Simulation summary

formula	symmetry	expt.	method	V/N [Å3/atom]
C8H8Br2CoN2S2	C2/c	volume = 13.54 Å³/atom (293 K, diffraction)	r2SCAN+rVV10	12.9
PdRhZr$_{4}$	Cmmm	-	r2SCAN	19.6
Li4GaRh3O8	R-3m	-	r2SCAN	9.3
Sn$_{2}$Co$_{3}$	R-3m	-	r2SCAN	15.8
TiGa$_{2}$MgO$_{6}$	R3	-	r2SCAN	9.9
Bi$_{2}$Y$_{3}$Sb	P-3m1	-	r2SCAN+rVV10	30.6
GaFeCr$_{2}$N	P4/mmm	-	r2SCAN	12.1
In$_{2}$ZnLa	Cmcm	-	r2SCAN	25.0